ordered Ge0.5Si2.5N4 (No. 6), +2.4% biaxial (010) strain at constant perpendicular cell length by GFN1-xTB (tight binding) -> reciprocal of the direction-averaged inverse hole effective mass 1.967 m0, strain energy 17.58 meV atom⁻¹, mean in-plane stress σ∥ (positive = tensile) 9.622 GPa
ordered WSe1.5Te0.5 (No. 156), ε_biax = +2% in the (0001) plane by MS2 -> reciprocal of the direction-averaged inverse hole effective mass 0.793 m0
CdSn5O6 (No. 8) by LDA -> reciprocal of the direction-averaged inverse hole effective mass 1.056 m0, isotropic shear modulus μ (Hill approximation) 23.33 GPa, polycrystalline Young's modulus (Hill) 61.36 GPa, ν (Hill average) 0.315, isotropic aggregate VP 3.600 km/s
ScTlMo2O8 (No. 164), -2.4% [0001] uniaxial strain by PBEsol -> reciprocal of the direction-averaged inverse hole effective mass 1.171 m0, strain energy 1.523 meV atom⁻¹, uniaxial stress (tension positive) -0.859 GPa
cubic CsPbBr3 (Pm-3m), +0.75% biaxial strain in the (001) plane by AM05 -> reciprocal of the direction-averaged inverse hole effective mass 0.164 m0, strain energy 0.788 meV atom⁻¹, mean in-plane stress σ∥ (positive = tensile) 0.385 GPa; vs experiment: unstrained CsPbBr3 (Pnma): hole mass = 0.24 m_e (single crystal, angle-resolved photoelectron spectroscopy)
TiF2Cl2 (Cmmm) by r²SCAN (remark: doubtful) -> reciprocal of the direction-averaged inverse hole effective mass 1.515 m0
ordered YSc0.5Ga0.5N2 (No. 10) by PBE -> reciprocal of the direction-averaged inverse hole effective mass 0.349 m0
CsCNS (Pnma), +1% biaxial strain in the (001) plane by r²SCAN -> reciprocal of the direction-averaged inverse hole effective mass 4.637 m0
CsTlF2 (P4/mmm) by PBEsol -> reciprocal of the direction-averaged inverse hole effective mass 0.698 m0
monoclinic WO3 (No. 14), +2% biaxial (001) strain at constant perpendicular cell length by PBEsol (remark: doubtful) -> reciprocal of the direction-averaged inverse hole effective mass 1.747 m0
ZrSnO4 (No. 5), +1.5% biaxial (001) strain at constant perpendicular cell length by LAK (remark: doubtful: a control may not isolate what it is meant to, or may not be quite as described) -> reciprocal of the direction-averaged inverse hole effective mass 3.445 m0
M'-type YTaO4, ε_biax = +2% in the (100) plane by PBEsol -> reciprocal of the direction-averaged inverse hole effective mass 1.892 m0, strain energy 7.442 meV atom⁻¹, mean in-plane stress σ∥ (positive = tensile) 4.976 GPa
matlockite-type BaFCl (P4/nmm), +1% uniaxial strain along [110], other dimensions held by PBE -> reciprocal of the direction-averaged inverse hole effective mass 1.733 m0, strain energy 0.437 meV atom⁻¹, uniaxial stress (tension positive) 0.628 GPa
cubic LaAlO3 (Pm-3m), -1.2% biaxial strain in the (111) plane by PBEsol (remark: doubtful) -> reciprocal of the direction-averaged inverse hole effective mass 0.883 m0
Sc4O4TeSe (No. 65) by PBE (remark: doubtful) -> reciprocal of the direction-averaged inverse hole effective mass 0.460 m0
Cs2PbSe3 (No. 12) by PBEsol (remark: doubtful) -> reciprocal of the direction-averaged inverse hole effective mass 0.441 m0